Computed values

Formula  Symmetry  System  Method  Remark  Result  expt.
trigonal InN2Sc  P3m1, No. 156  +3.6% biaxial strain in the (0001) plane  GGA-PBE  doubtful  mean electronic relative permittivity 7.469; long-wavelength refractive index (mean over directions) 2.733  -
CuPt-ordered AlInP2  R3m, No. 160  -3% biaxial strain in the (0001) plane  GGA-PBE  -  volume 22.5 Å³/atom  -
tetragonal Ba2GaO6Sb  P4/mmm, No. 123  -  vdW-DF-cx  doubtful  density of states within about 0.2 eV of the Fermi level 0.024 states/eV per atom  -
anti-CdCl2-type Cs2O  -  -  PET-MAD-S 1.6 (machine-learned potential)  doubtful: it relaxed to a cell whose proportions differ from the given one's by over 8%  volume 32.8 Å³/atom  volume 33.10 Å³/atom (diffraction)
trigonal AlBGaN3  P3m1, No. 156  -  GW (G0W0@PBEsol)  -  theoretical smallest direct gap 4.575 eV  -
tetragonal KLiSe  P4/nmm, No. 129  +1.6% uniaxial strain along [100]  r2SCAN+D3(BJ)  -  lowest optical phonon at the zone centre (negative if imaginary) 93.32 cm⁻¹; mean electronic relative permittivity 3.721; long-wavelength refractive index (mean over directions) 1.929  -
Ti3VO8  Cm  -1% biaxial strain in the (001) plane  PET-OMat-S (machine-learned potential)  -  energy relative to the unstrained cell 2.368 meV/atom; mean in-plane stress, positive in tension -2.797 GPa  -
Ba2OSe  P3m1  on the lattice of Ba2OTe  GGA-PBE  -  electron effective mass 0.37 m_e  -
cubic DyFe4Lu  F-43m, No. 216  -2.4% biaxial strain in the (001) plane  GGA-PBEsol  -  density of states within about 0.2 eV of the Fermi level 1.964 states/eV per atom; spin polarisation near the Fermi level 57.68 %; largest spin moment on one atom 4.998 μB; energy relative to the unstrained cell 8.583 meV/atom; mean in-plane stress, positive in tension -4.738 GPa  -
cubic CaFeO6PbTa  F-43m, No. 216  at 6 GPa  GGA-PBE  -  density of states within about 0.2 eV of the Fermi level 0.401 states/eV per atom; spin polarisation near the Fermi level -100 %  -
monoclinic CdTe2Zn  Cm, No. 8  +3% biaxial strain in the (001) plane  GGA-PBEsol  -  electron effective mass 0.07 m_e  -
trigonal S  P3121, No. 152  +1.5% biaxial strain in the (0001) plane  GW (G0W0@PBEsol)  -  theoretical band gap 3.18 eV  unstrained S (native sulfur, Fddd): band gap 2.6 eV (approximate)
SrAl2TiO6  R32  -  GGA-PBEsol  -  density 4.719 g/cm³; mean distance to the nearest neighbour 1.907 Å; lattice constant a 5.192 Å; lattice constant c 12.91 Å; mean distance from the Ti site to its 3 nearest neighbours 1.905 Å  -
NaLiB2F8  Amm2  -  GGA-PBEsol  -  formation energy -2.95 eV/atom  -
orthorhombic ISSb  Pnma, No. 62  -  PBE+D3(BJ)  -  electron effective mass 0.33 m_e  -
orthorhombic In3N6Sc2Y  Imm2, No. 44  -  GGA-PBEsol  -  volume 12.4 Å³/atom  -
L12 NiAu3  Pm-3m  -  PET-OMat-S (machine-learned potential)  -  longitudinal speed of sound in a polycrystal 3.291 km/s; transverse speed of sound in a polycrystal 1.228 km/s; elastic Debye temperature 164.1 K  -
rhombohedral GeO8Si2Sn  R3m, No. 160  -  HSE06@PBE  -  theoretical smallest direct gap 4.937 eV  -
MoSi2-type AlAu2  -  -  GGA-PBEsol  -  volume 16.1 Å³/atom  -
cubic Cl6Cs2InNa  Fm-3m, No. 225  -  PET-OMat-S+D3(BJ) (machine-learned potential)  -  bulk modulus 22 GPa  -
wurtzite CSi  -  -  GGA-PBEsol  -  theoretical band gap 2.12 eV  band gap 3.2 eV (2H)
WZ InP  -  -  PBE0@PBE  -  theoretical band gap 1.76 eV  InP (wurtzite, P63mc): band gap 1.49 eV (nanostructure, 10 K, transient Rayleigh scattering)
orthorhombic BaO6SrTi2  Pmm2, No. 25  +1.6% uniaxial strain along [001]  GGA-PBEsol  -  volume 12.4 Å³/atom  -
cubic Mg3O4Sn  Pm-3m, No. 221  -  GGA-PBE  -  lowest optical phonon at the zone centre (negative if imaginary) -196.6 cm⁻¹  -